{"compound": "W4MoN5", "space_group": "Cm", "system": "+2% uniaxial strain along [100]", "method": "GGA-PBE", "mean atomic volume [Å3/atom]": 10.4}
{"compound": "Mo2N3Nb", "space_group": "P-6m2", "system": "(10-10) plane strained biaxially by -0.5%", "method": "r2SCAN meta-GGA", "density of states within about 0.4 eV of the Fermi energy [states/eV per atom]": 0.418, "strain energy per atom [meV atom⁻¹]": 1.112, "mean in-plane stress σ∥ (positive = tensile) [GPa]": -3.399}
{"compound": "Zn3In2S6", "space_group": "P3m1", "method": "rev-vdW-DF2", "mean atomic volume [Å3/atom]": 21.7, "observed": "volume 22.29 Å³/atom (diffraction)"}
{"compound": "GeNNaO", "space_group": "Pca21", "system": "under +4.5% shear between [001] and [010]", "method": "GGA-PBEsol", "average nearest-neighbor distance [Å]": 1.913, "maximum distance from Ge to its first-shell neighbors [Å]": 1.878}